Computed values

formula	symmetry	system	lab value	method	result
FeCl2	I-42d	-	FeCl2 (R-3m): volume 21.91 Å³/atom (diffraction)	r2SCAN+U	volume 27.0 Å³ per atom
RbClO3	R3m	-	formation enthalpy -392.4 kJ/mol, or -0.8134 eV/atom (298 K)	r2SCAN0	energy of formation -0.76 eV per atom
BiCsSe2	R-3m	-	-	DFT (PBE)	energy of formation -0.78 eV per atom
Cu2PbO4	I41/a	-	-	DFT (r2SCAN)	density 8.65 g/cm³; states at Fermi level 0.10 per eV per atom
Ag5TlSe3	P4/nbm	start: HSE06	-	G₀W₀@HSE06	least direct gap by G0W0 from HSE06 0.69 eV; excess of the least direct gap over the band gap by G0W0 from HSE06 0.24 eV
LiAuTe4	P2/c	-	-	hybrid DFT (HSE06)	theoretical least direct gap 1.03 eV
Co5Li4O9	C2/m	-	-	r2SCAN+U	volume 8.3 Å³ per atom
SnBaS3	Pnma	-	-	r2SCAN+rVV10	volume 24.4 Å³ per atom
Zn2MgN2	P-3m1	-	-	r2SCANh	theoretical band gap 1.39 eV
ZrCuRbSe3	Cmcm	-	band gap 0.95 eV (diffuse reflectance)	DFT (r2SCAN)	theoretical band gap 0.51 eV
FeNa5O3	Cmc21	-	-	DFT (r2SCAN)	theoretical least direct gap 2.25 eV
VNaF6	R-3	treated as non-magnetic	-	r2SCAN+U	volume 14.2 Å³ per atom
Be2Mg5B13	R-3m	-	-	DFT (PBE)	volume 9.0 Å³ per atom
Mn2O3	C2/c	transition: Néel	Mn2O3 (γ, I41/amd): Curie-Weiss temperature -150 K (approximate)	PBE force theorem	Curie-Weiss temperature by the force theorem -795 K
DyOCl	R-3m	-	-	r2SCAN+rVV10	shear modulus 24 GPa; Young's modulus 60 GPa
Mn2GeO5	Pmmn	-	-	r2SCAN+U+rVV10	net moment 0.00 μB per atom
BeCdTe2	Pna21	-	-	DFT (r2SCAN)	net moment 0.00 μB per atom
MgCoH3	R-3c	-	-	DFT (r2SCAN)	volume 7.2 Å³ per atom
K2TlCl3	Cmcm	-	-	r2SCAN+rVV10	volume 30.1 Å³ per atom
MnLiF3	R3m	-	-	r2SCAN+U, by a search for non-collinear orders	net moment with spins free to turn 0.00 μB per formula unit
CdAgTlSe2	P2/m	-	-	r2SCAN+rVV10	volume 26.4 Å³ per atom
ZrCs2I6	Fm-3m	-	-	r2SCAN+rVV10	net moment 0.00 μB per atom
Hg3Pb7S10	C2/m	-	-	r2SCAN+rVV10	volume 25.8 Å³ per atom
TaSr3NaO6	R-3c	-	-	DFT (r2SCAN)	density 5.83 g/cm³; energy above competing phases -42 meV/atom; cohesive energy 5.91 eV/atom
MnCdO3	Pnma	-	-	DFT (r2SCAN)	volume 10.2 Å³ per atom
MnMg2H7	Cmme	-	-	DFT (r2SCAN)	net moment 0.00 μB per atom
ThUTe	P4mm	-	-	r2SCAN+rVV10	energy of formation -0.53 eV per atom
sulvanite-type VCu3Se4	-	-	-	DFT (PBE)	volume 22.4 Å³ per atom
Er11Au3	P21/m	-	-	DFT (PBEsol)	volume 25.9 Å³ per atom
La9P	P-31m	treated as non-magnetic	-	DFT (r2SCAN)	energy of formation -0.24 eV per atom
Zr3Co3In3H2	P-62m	-	-	DFT (r2SCAN)	largest atomic moment 1.16 μB; size of the spin polarisation at Fermi level 19 %
Cs2PbCl4	I4/mmm	-	-	HSEsol	theoretical least direct gap 3.17 eV; theoretical band gap with spin-orbit coupling 2.27 eV; density 3.80 g/cm³; energy above competing phases 20 meV/atom